Computed values

Zn₂SeTe (space group R3m, #160), biaxially strained by -3% in the (0001) plane; PET-MAD-S 1.6 (machine-learned potential); volume per atom: 24.5 Å^3/atom
zirconia (ZrO₂) (space group P4₂/nmc, #137), biaxially strained by -1.2% in the (110) plane; rigid-ion Morse (force field) (remark: doubtful); volume per atom: 10.8 Å^3/atom [lab value: unstrained ZrO2 (P42/nmc): volume 11.16 Å³/atom (diffraction)]
Al3V3As8 (space group R3); PBEsol; near-Fermi-level density of states (DOS, window half-width ≈ 0.4 eV): 0.534 states/eV per atom; spin polarization around the Fermi energy: 73.08 %; maximum local spin moment: 2.223 μB
gold (Au); PBE; near-Fermi-level density of states (DOS, window half-width ≈ 0.2 eV): 0.290 states/eV per atom; mean Fermi velocity ⟨vF⟩: 13.37 10⁵ m/s; Hill shear modulus: 19.78 GPa; E_Hill: 56.63 GPa; VRH Poisson's ratio: 0.432; polycrystalline longitudinal sound velocity: 3.028 km/s [lab value: shear modulus 28 GPa (fcc, polycrystal), Young's modulus 74.5 GPa (fcc), Poisson's ratio 0.43, longitudinal speed of sound 3.24 km/s (approximate)]
BaAgBi intermetallic (space group P6₃/mmc, #194), under 0.5 GPa pressure; PET-OMat-S (machine-learned potential); volume per atom: 33.7 Å^3/atom [lab value: BaAgBi (P63/mmc) at ambient pressure: volume 32.17 Å³/atom (293 K, diffraction)]
Co (space group Fm-3m); r2SCAN; net magnetization: 1.82 μB/atom [lab value: saturation moment per atom 1.751 μB (β)]
GeSi₂O₆ (space group C222, #21); PBEsol; longest Si bond length in the first coordination shell: 1.621 angstrom
indium nitride (InN), +2.25% [112̄0]/[0001] shear strain; GFN1-xTB (tight binding); lowest zone-centre optic mode frequency (negative when imaginary): 67.77 cm-1
ZrS2 (space group P42/nmc); GW (G0W0 from PBE); theoretical band-gap energy: 1.55 eV [lab value: ZrS2 (P-3m1): band gap 1.82 eV]
HfSn₃O₈ (hafnium tin oxide) (space group Cmmm, #65), biaxially strained by -0.5% in the (001) plane; PBE; volume per atom: 12.6 Å^3/atom
Mn₂CoAuP₂ (manganese cobalt gold phosphide) (space group Pmn2₁, #31); r²SCAN+rVV10; near-Fermi-level density of states (DOS, window half-width ≈ 0.4 eV): 0.402 states/eV per atom; spin polarization around the Fermi energy: 27.44 %; maximum local spin moment: 3.892 μB
GaB₃N₃P (space group Pmm2, #25); MACE-MPA-0+D3(BJ) (machine-learned potential); lowest zone-centre optic mode frequency (negative when imaginary): 43.97 cm-1
MoCSi (space group I4mm), +3% biaxial strain in the (001) plane; r2SCAN; volume per atom: 13.2 Å^3/atom
4H-silicon carbide (space group P6₃mc, #186); r2SCAN; theoretical band-gap energy: 2.61 eV [lab value: band gap 3.28 eV (4H, 300 K)]
maldonite (Au₂Bi); PBEsol; E_f: -0.06 eV/atom
tungsten mononitride (WN) (space group P6₃/mmc, #194), uniaxial strain ε = +0.75% along [11̄00]; PBE; volume per atom: 10.3 Å^3/atom [lab value: unstrained WN (P-6m2): volume 10.23 Å³/atom (diffraction)]